Calculated properties

At the PBEsol level, MoO3 (space group Cc) shows an onset of strong absorption (10 per μm) of 3.036 eV, a reflectance at 589 nm of 24.59 %, a refractive index at 589 nm of 2.967, an extinction coefficient at 589 nm of 0.009, a refractive index at 193 nm of 1.158 and an extinction coefficient at 193 nm of 0.764. Experiment gives MoO3 (Pnma) a refractive index of 2.3. According to GW (G₀W₀@PBEsol), As1 O8 Sc2 V1 (space group Amm2, orthorhombic) (ε_biax = +1.5% in the (001) plane) has an onset of strong absorption (10 per μm) of 6.080 eV, a reflectance at 589 nm of 9.472 %, a refractive index at 589 nm of 1.889, an extinction coefficient at 589 nm of 0.000, a refractive index at 193 nm of 2.645 and an extinction coefficient at 193 nm of 0.514. According to HSE06, Ge2 Li2 S3 (space group C2/m, monoclinic) (with the lattice vectors of Li2Ge2Se3) has an onset of strong absorption (10 per μm) of 2.531 eV, a reflectance at 589 nm of 25.38 %, a refractive index at 589 nm of 3.028, an extinction coefficient at 589 nm of 0.081, a refractive index at 193 nm of 2.026 and an extinction coefficient at 193 nm of 1.298. According to DD-r2SCANH, Ba4 Bi3 Li1 O12 (space group Im-3m, cubic) (with the lattice vectors of LiBa4Ta3O12) has an onset of strong absorption (10 per μm) of 4.202 eV, a reflectance at 589 nm of 12.87 %, a refractive index at 589 nm of 2.119, an extinction coefficient at 589 nm of 0.000, a refractive index at 193 nm of 2.132 and an extinction coefficient at 193 nm of 0.457. At the HSE06 level, akimotoite (magnesium metasilicate) (space group R-3, rhombohedral) (ε_biax = +3% in the (11-20) plane) shows an onset of strong absorption (10 per μm) of 8.371 eV, a reflectance at 589 nm of 6.214 %, a refractive index at 589 nm of 1.664, an extinction coefficient at 589 nm of 0.000, a refractive index at 193 nm of 1.799 and an extinction coefficient at 193 nm of 0.000. Experimentally, unstrained MgSiO3 (enstatite) has a refractive index of 1.66 (at 589 nm, single listed value). At the r2SCAN level, B3 Ca5 F1 O9 (space group Cm, monoclinic) (shear strain of +4.5% between the [100] and [010] directions) shows an onset of strong absorption (10 per μm) of 6.814 eV, a reflectance at 589 nm of 6.675 %, a refractive index at 589 nm of 1.697, an extinction coefficient at 589 nm of 0.000, a refractive index at 193 nm of 2.073 and an extinction coefficient at 193 nm of 0.091. According to HSE06, Al2B6N5P3 (space group P3m1) (-1% uniaxial strain along [1-100]) has an onset of strong absorption (10 per μm) of 4.343 eV, a reflectance at 589 nm of 19.64 %, a refractive index at 589 nm of 2.592, an extinction coefficient at 589 nm of 0.017, a refractive index at 193 nm of 3.249 and an extinction coefficient at 193 nm of 0.976. At the HSE12 level, Bi1 Ca2 O6 Os1 (space group R-3, rhombohedral) (ε_biax = -1% in the (0001) plane) (remark: doubtful: the result may have an error that comes from the set-up or the analysis) shows an onset of strong absorption (10 per μm) of 3.280 eV, a reflectance at 589 nm of 17.22 %, a refractive index at 589 nm of 2.419, an extinction coefficient at 589 nm of 0.000, a refractive index at 193 nm of 2.025 and an extinction coefficient at 193 nm of 0.883. At the PBEsol level, C2 Hf1 Si1 (space group R3m, rhombohedral) (uniaxially strained by +1.5% along [0001]) shows an onset of strong absorption (10 per μm) of 1.645 eV, a reflectance at 589 nm of 37.42 %, a refractive index at 589 nm of 3.815, an extinction coefficient at 589 nm of 1.096, a refractive index at 193 nm of 2.206 and an extinction coefficient at 193 nm of 2.107. At the HSE06 level, Pb3 Se4 Zn1 (space group P-43m, cubic) shows an onset of strong absorption (10 per μm) of 2.220 eV, a reflectance at 589 nm of 29.86 %, a refractive index at 589 nm of 3.403, an extinction coefficient at 589 nm of 0.146, a refractive index at 193 nm of 1.419 and an extinction coefficient at 193 nm of 1.961. According to TM, Al1 B4 N3 P2 (space group R3m, rhombohedral) has an onset of strong absorption (10 per μm) of 4.158 eV, a reflectance at 589 nm of 22.99 %, a refractive index at 589 nm of 2.842, an extinction coefficient at 589 nm of 0.027, a refractive index at 193 nm of 3.510 and an extinction coefficient at 193 nm of 1.657. According to PBEsol, Ag3PO4 (silver(I) phosphate) (space group P-43n, cubic) has an onset of strong absorption (10 per μm) of 3.637 eV, a reflectance at 589 nm of 15.46 %, a refractive index at 589 nm of 2.277, an extinction coefficient at 589 nm of 0.186, a refractive index at 193 nm of 1.817 and an extinction coefficient at 193 nm of 0.986. In the lab, Ag3PO4 (P-43n) shows a refractive index of 1.975 (powder, at 589 nm, grain immersion in index oils). According to HSE06, Ge1 Ni3 Si2 Ti3 (space group Imm2, orthorhombic) (with the lattice vectors of Ti3Pt3GeSi2) has an onset of strong absorption (10 per μm) of 1.482 eV, a reflectance at 589 nm of 55.16 %, a refractive index at 589 nm of 5.091, an extinction coefficient at 589 nm of 2.883, a refractive index at 193 nm of 1.186 and an extinction coefficient at 193 nm of 2.309. At the LAK level, Mg2Ti2Ir2InAl (space group P-4m2) (+0.5% biaxial strain in the (001) plane) shows an onset of strong absorption (10 per μm) of 1.602 eV, a reflectance at 589 nm of 56.97 %, a refractive index at 589 nm of 5.825, an extinction coefficient at 589 nm of 2.751, a refractive index at 193 nm of 1.448 and an extinction coefficient at 193 nm of 2.390. According to HSE06, Al1 O3 Sb1 (space group R3m, rhombohedral) has an onset of strong absorption (10 per μm) of 4.486 eV, a reflectance at 589 nm of 12.67 %, a refractive index at 589 nm of 2.106, an extinction coefficient at 589 nm of 0.000, a refractive index at 193 nm of 2.530 and an extinction coefficient at 193 nm of 0.591. According to mBEEF, BaSc2Te4O12 (space group P-1) (-2.4% uniaxial strain along [100]) has an onset of strong absorption (10 per μm) of 4.293 eV, a reflectance at 589 nm of 11.48 %, a refractive index at 589 nm of 2.025, an extinction coefficient at 589 nm of 0.000, a refractive index at 193 nm of 2.229 and an extinction coefficient at 193 nm of 1.230. According to HSE06, Cd2 In1 Na1 S4 (space group Cm, monoclinic) (with the lattice vectors of AgCd2InS4) has an onset of strong absorption (10 per μm) of 3.780 eV, a reflectance at 589 nm of 15.65 %, a refractive index at 589 nm of 2.309, an extinction coefficient at 589 nm of 0.000, a refractive index at 193 nm of 2.389 and an extinction coefficient at 193 nm of 1.148. At the PBEsol level, stillwellite-type lead borophosphate (biaxially strained by +2.4% in the (10-10) plane, cell otherwise fixed) shows an onset of strong absorption (10 per μm) of 4.741 eV, a reflectance at 589 nm of 11.05 %, a refractive index at 589 nm of 1.996, an extinction coefficient at 589 nm of 0.000, a refractive index at 193 nm of 2.478 and an extinction coefficient at 193 nm of 1.262. At the r2SCAN level, PbZrO3 (space group Amm2) shows an onset of strong absorption (10 per μm) of 4.255 eV, a reflectance at 589 nm of 17.70 %, a refractive index at 589 nm of 2.453, an extinction coefficient at 589 nm of 0.000, a refractive index at 193 nm of 2.573 and an extinction coefficient at 193 nm of 2.038. When PbZrO3 (Pbam) is measured, the refractive index is 2.18 (at 589 nm, middle principal value). According to optPBE-vdW, α-tellurium(IV) oxide (space group P41212, tetragonal) has an onset of strong absorption (10 per μm) of 3.511 eV, a reflectance at 589 nm of 18.23 %, a refractive index at 589 nm of 2.490, an extinction coefficient at 589 nm of 0.000, a refractive index at 193 nm of 2.024 and an extinction coefficient at 193 nm of 1.232. Experiment gives it a refractive index of 2.26 (at 633 nm). According to TPSS, AgAlO2 (space group P63/mmc) has an onset of strong absorption (10 per μm) of 2.990 eV, a reflectance at 589 nm of 20.68 %, a refractive index at 589 nm of 2.668, an extinction coefficient at 589 nm of 0.000, a refractive index at 193 nm of 0.907 and an extinction coefficient at 193 nm of 0.839. According to HSE06, Ir8 S7 Te5 (space group P1, triclinic) (ε_biax = +1.2% in the (001) plane) has an onset of strong absorption (10 per μm) of 1.306 eV, a reflectance at 589 nm of 48.01 %, a refractive index at 589 nm of 4.891, an extinction coefficient at 589 nm of 1.710, a refractive index at 193 nm of 1.998 and an extinction coefficient at 193 nm of 2.201. According to GW (G₀W₀@r2SCAN), F8 Tl1 V1 (space group Amm2, orthorhombic) has an onset of strong absorption (10 per μm) of 5.665 eV, a reflectance at 589 nm of 6.747 %, a refractive index at 589 nm of 1.702, an extinction coefficient at 589 nm of 0.000, a refractive index at 193 nm of 2.415 and an extinction coefficient at 193 nm of 0.768. At the r2SCAN level, RbCO (space group I4/mmm) shows an onset of strong absorption (10 per μm) of 4.846 eV, a reflectance at 589 nm of 7.897 %, a refractive index at 589 nm of 1.782, an extinction coefficient at 589 nm of 0.000, a refractive index at 193 nm of 2.123 and an extinction coefficient at 193 nm of 0.755.